DFT results

At the r2SCAN level, CsCl-type AuZn ((001) plane strained biaxially by +2%) (remark: without LO-TO splitting) shows a highest phonon wavenumber at q = 0 (without LO–TO splitting) of 139 cm^-1.
According to EAM (force field), rhombohedral Ag₃Cu₃Al₂ intermetallic [R3̄m] (remark: without LO-TO splitting) has a highest phonon wavenumber at q = 0 (without LO–TO splitting) of 242 cm^-1.
According to LDA, tetragonal ordered In₀.₅Ga₀.₅N [P4̄m2] (remark: without LO-TO splitting) has a highest phonon wavenumber at q = 0 (without LO–TO splitting) of 622 cm^-1.
At the LDA level, alpha-CsCl (P = 0.5 GPa) (remark: without LO-TO splitting) shows a highest phonon wavenumber at q = 0 (without LO–TO splitting) of 118 cm^-1. As measured, CsCl (Pm-3m) has a highest zone-centre phonon of 101 cm⁻¹ (film, far-infrared transmission).
At the PET-OMAD-S (machine-learned potential) level, AlTaO4 [Cmmm] (remark: without LO-TO splitting) shows a highest phonon wavenumber at q = 0 (without LO–TO splitting) of 831 cm^-1.
At the CHGNet 0.3.0 (machine-learned potential) level, orthorhombic ordered Ge₀.₅Si₀.₅O₂ [Pmn2₁] (+1.5% shear deformation between [001] and [100]) (remark: without LO-TO splitting) shows a highest phonon wavenumber at q = 0 (without LO–TO splitting) of 871 cm^-1.
According to PBE, trigonal CaNbAsO₆ [P312] (cell parameters taken from PbNbAsO₆) (remark: without LO-TO splitting) has a highest phonon wavenumber at q = 0 (without LO–TO splitting) of 682 cm^-1.
According to MACE-MPA-0 (machine-learned potential), B2 TiNi (remark: without LO-TO splitting) has a highest phonon wavenumber at q = 0 (without LO–TO splitting) of 171 cm^-1.
According to PBEsol, cubic Cu₂O (copper oxide) [Pn3̄m] (uniaxially strained by -1.5% along [111]) (remark: without LO-TO splitting) has a highest phonon wavenumber at q = 0 (without LO–TO splitting) of 656 cm^-1. Experimentally, unstrained Cu2O (Pn-3m) has a highest zone-centre phonon of 79 meV (Γ4- (Γ15-) mode).
According to MACE-MPA-0 (machine-learned potential), monoclinic Ag₂CaO₂ (silver calcium oxide) [C2/c] (remark: without LO-TO splitting) has a highest phonon wavenumber at q = 0 (without LO–TO splitting) of 494 cm^-1.
At the r2SCAN level, tetragonal TaP (tantalum phosphide) [I4₁md] (remark: without LO-TO splitting) shows a highest phonon wavenumber at q = 0 (without LO–TO splitting) of 411 cm^-1. When TaP (I41md) is measured, the highest zone-centre phonon is 411 cm⁻¹ (single crystal, Raman at room temperature).
At the PET-MAD-S 1.6 (machine-learned potential) level, CuGaO2 [P63/mmc] (on the lattice of CuInO2) (remark: without LO-TO splitting) shows a highest phonon wavenumber at q = 0 (without LO–TO splitting) of 601 cm^-1. When unstrained CuGaO2 (rhombohedral delafossite, R-3m) is measured, the highest zone-centre phonon is 729 cm⁻¹ (Raman spectroscopy).